First-principles data

Crystal	Symmetry	Case	experimental value	Functional	Remark	Result
Sn4P5N3	R3, rhombohedral	-	-	OFR2	-	density of states within about 0.4 eV of the Fermi level 0.226 states/eV per atom
Pd9MnV2	P4/mmm, tetragonal	fixed Nb2MnPd9 cell	-	r²SCAN+rVV10	-	computed band gap 0.00 eV
B1 NpTe	-	-	-	LDA+SOC	-	density of states within about 0.2 eV of the Fermi level 3.551 states/eV per atom; largest spin moment on one atom 3.321 μB; largest orbital moment on one atom, in size 3.417 μB
TlSe-type InGaSe2	I4/mcm	+3.6% biaxial strain in the (001) plane	-	r2SCAN meta-GGA	-	energy relative to the unstrained cell 11.16 meV/atom; mean in-plane stress, positive in tension 1.776 GPa
VTa2ZrS8	P2/m, monoclinic	-	-	HSE03	-	net magnetic moment 0.14 μB per atom
wurtzite ZnTe	-	-	ZnTe (cubic ZnS type, F-43m): bulk modulus = 51 GPa (mean cation polyhedral modulus, equals crystal's by symmetry)	Stillinger-Weber (force field)	-	bulk modulus 51 GPa
SnInSe	R-3m, rhombohedral	-	-	rev-vdW-DF2	-	volume 32.4 Å³ per atom
Sn2Co3Sc2	R3m, rhombohedral	fixed Ti2Co3Sn2 cell	-	DFT (PBEsol)	-	density of states within about 0.2 eV of the Fermi level 0.665 states/eV per atom
Pb3STeSe	C2/m, monoclinic	+1.2% (100) biaxial strain	-	r²SCAN+rVV10	-	mean electron effective mass 0.15 electron masses
CdMnSrP	P4/nmm, tetragonal	-	-	DFT (PBEsol)	-	lowest optical phonon at the zone centre (negative if imaginary) -32.06 cm⁻¹
CrHf5N6	C2/m, monoclinic	-	-	DFT (PBEsol)	not the ground state	density of states within about 0.4 eV of the Fermi level 0.401 states/eV per atom; spin polarisation near the Fermi level 12.70 %; shear modulus (Hill average) 156.0 GPa; Young's modulus (Hill average) 393.5 GPa; largest spin moment on one atom 2.029 μB; Poisson's ratio (Hill average) 0.262
alpha-CF4	C2/c, monoclinic	at 0.5 gigapascals	CF4 (C2/c): a = 8.435, b = 4.32, c = 8.48 Å (diffraction, on the paper's own axes)	HSE06+D3	-	lattice constant a 8.366 Å; lattice constant b 4.197 Å; lattice constant c 8.154 Å; density 2.336 g/cm³; mean distance to the nearest neighbour 1.325 Å; shortest distance from C to its first shell of neighbours 1.325 Å
Co3Ag3Mo2	Amm2, orthorhombic	-	-	r2SCAN meta-GGA	-	net magnetic moment 0.60 μB per atom
Zn3V2O8	R-3m	+2% biaxial strain in the (0001) plane	unstrained Zn3V2O8 (Cmce): band gap = 2.96 eV (powder, UV-vis absorption edge with integrating sphere)	RS-DDH	-	computed band gap 5.22 eV
Cu2Sb-type MnAlGe	P4/nmm	-0.75% biaxial strain in the (001) plane	-	DFT (PBEsol)	-	strain normal to the (001) plane 0.451 %
Ti3Pd5	P4/mmm	-	-	EAM (force field)	doubtful: it relaxed to a cell whose proportions differ from the given one's by over 8%	shear modulus (Hill average) 28.53 GPa; Young's modulus (Hill average) 80.54 GPa; elastic constant C11 155.2 GPa; elastic constant C12 151.3 GPa; elastic constant C13 148.5 GPa; elastic constant C33 156.1 GPa
V4O9	Pnma, orthorhombic	+1% strain applied along the [010] axis	-	r2SCAN meta-GGA	-	longest distance from O to its first shell of neighbours 2.004 Å; mean transverse strain -0.504 %
NbMn2MgO6	P1, triclinic	-	-	CHGNet 0.3.0 (machine-learned potential)	-	lowest optical phonon at the zone centre (negative if imaginary) 118.2 cm⁻¹
RbKLi2Cd2Te4	C222	-	-	HSE06 hybrid DFT	-	lowest optical phonon at the zone centre (negative if imaginary) 40.48 cm⁻¹
Rh2V3	C2/c, monoclinic	-	-	MACE-MPA-0 (machine-learned potential)	-	highest zone-centre vibration of the computed cell 216.4 cm⁻¹
In3ZnAsSe4	P1, triclinic	P1 chemical order, 44% hetero-pairs	-	DD-RSH-CAM	-	computed band gap 1.79 eV
C20H12N4S4	C2/c, monoclinic	at 2 gigapascals	-	PET-OMat-S+D3(BJ) (machine-learned potential)	-	lowest optical phonon at the zone centre (negative if imaginary) 36.77 cm⁻¹
ZnMgSr4Sb4	Cm, monoclinic	under biaxial strain of +1.5% in the (001) plane, other dimensions fixed	-	HSE06 hybrid DFT	-	computed band gap 1.17 eV
IrSnF6	R-3, rhombohedral	-	-	SevenNet-l3i5 (machine-learned potential)	-	lowest optical phonon at the zone centre (negative if imaginary) 71.72 cm⁻¹
Zr8CoNiGa2	P422	-	-	DFT (PBEsol)	-	lowest optical phonon at the zone centre (negative if imaginary) 78.08 cm⁻¹
In2SrBaSb2	P-3m1, trigonal	-	-	r2SCAN meta-GGA	-	density 5.515 g/cm³; mean distance to the nearest neighbour 3.139 Å; lattice constant a 4.700 Å; lattice constant c 10.99 Å; mean distance from the In site to its 3 nearest neighbours 2.986 Å
SnZr2B	R-3m, rhombohedral	-	-	HSE06 hybrid DFT	-	density of states within about 0.2 eV of the Fermi level 0.228 states/eV per atom
FeYC2	Cc, monoclinic	-	-	PET-OMat-S (machine-learned potential)	-	volume 12.2 Å³ per atom
AlZnHf2	Pmmm, orthorhombic	-	-	r2SCAN meta-GGA	-	volume 18.2 Å³ per atom
FeKO6Cl	P312, trigonal	at 5 gigapascals	-	HSE06 hybrid DFT	-	volume 11.8 Å³ per atom
SrCaPBr	R3m, rhombohedral	-	-	PET-OMat-S (machine-learned potential)	-	lowest optical phonon at the zone centre (negative if imaginary) 60.68 cm⁻¹
Cu2Pt3Rh2	R3m, rhombohedral	at 8 gigapascals	-	r2SCAN meta-GGA	-	volume 13.5 Å³ per atom